Computed values

Compound; Space group; System; Functional; Remark; Result; observed
Nb₈Ag; I4/mmm, no. 139; -0.5% biaxial strain in the (001) plane; DFT-r2SCAN; -; lowest optical phonon at the zone centre (negative if imaginary) 107.8 cm⁻¹; -
RePtMo2S8; P-6m2; -; BEEF-vdW; -; volume 20 Å³ per atom; -
TiNbMo₂; Pm, no. 6; -; DFT-PBEsol; -; volume 16 Å³ per atom; -
Cd₂OS; Cm, no. 8; -; DFT-PBEsol; without LO-TO splitting; highest zone-center phonon 432 cm⁻¹; -
rock salt gallium telluride; Fm-3m, no. 225; -; DFT-r2SCAN; without LO-TO splitting; highest zone-center phonon 71 cm⁻¹; GaTe (monoclinic layered, C2/m): highest zone-centre phonon = 280 cm⁻¹ (300 K, Raman spectroscopy)
Zr₂Ru₃PtSi₃; Amm2, no. 38; -; DFT-PBEsol; -; lowest optical phonon at the zone centre (negative if imaginary) 83.09 cm⁻¹; -
Al₄PN₃; P-43m, no. 215; -; DFT (LDA); -; "longitudinal speed of sound in a polycrystal 9.514 km/s; transverse speed of sound in a polycrystal 5.416 km/s; elastic Debye temperature 776.8 K"; -
FrCs3Br4Cl4; Amm2; -; PET-MAD-S 1.6 (machine-learned potential); -; "transverse speed of sound in a polycrystal 1.488 km/s; elastic Debye temperature 141.7 K"; -
La₃LuS₄TeSe; P1, no. 1; -; DFT-PBEsol; -; bulk modulus 42 GPa; -
Ba3SrH4N4; Imm2; -; DFT-r2SCAN; -; static dielectric constant 16; -
Sr2MgSbAs; Cmc21; -; DFT-r2SCAN; -; mean distance from As to its 2 nearest neighbours 2.678 Å; -
HfPtPd₂; P4/mmm, no. 123; -; DFT-PBEsol; -; volume 16 Å³ per atom; -
HfTiC2; Pmmn; -; DFT-PBEsol; -; volume 11 Å³ per atom; -
MoVSe₄; P-6m2, no. 187; -; r2SCAN+rVV10; -; largest spin moment on one atom 1.095 μB; -
ZnY₃N; Pmmm, no. 47; on the lattice of MgY3N; DFT (LDA); without LO-TO splitting; highest zone-center phonon 400 cm⁻¹; -
CoNi₃; R-3m, no. 166; +2.4% biaxial strain in the (0001) plane; DFT-r2SCAN; without LO-TO splitting; highest zone-center phonon 298 cm⁻¹; -
Rh₂PdAl; I4/mmm, no. 139; on the lattice of Rh2PdSn; DFT-PBEsol; -; "resistivity times mean free path, ρλ (in the basal plane) 9.356 10⁻¹⁶ Ω m²; resistivity times mean free path, ρλ (along c) 12.07 10⁻¹⁶ Ω m²"; -
Mg7Se2Te5; R3m; -; CAM-B3LYP; doubtful: the k-mesh, or the interpolation on it, may be too coarse; calculated band gap 7.8 eV; -
Ti₄RuCu₃; P4mm, no. 99; -; vdW-DF-cx; -; density of states within about 0.2 eV of the Fermi level 0.876 states/eV per atom; -
scandium monotelluride (ScTe); P-6m2, no. 187; -; DFT-PBEsol; -; volume 24 Å³ per atom; ScTe (P63/mmc): volume = 24.71 Å³/atom (293 K, diffraction)
ZnYSn₂; P4/mmm, no. 123; -; HSEsol; doubtful: the k-mesh, or the interpolation on it, may be too coarse; "density of states within about 0.2 eV of the Fermi level 0.481 states/eV per atom; mean Fermi velocity 6.229 10⁵ m/s"; -
HfRu₂Ga; Immm, no. 71; -; DFT-PBEsol; -; volume 15 Å³ per atom; -
PbBiF₅; C2/c, no. 15; -; DFT-r2SCAN; without LO-TO splitting; highest zone-center phonon 489 cm⁻¹; -
BaIr2O6; P-31m; -; DFT-PBEsol; -; formation energy -1.3 eV per atom; -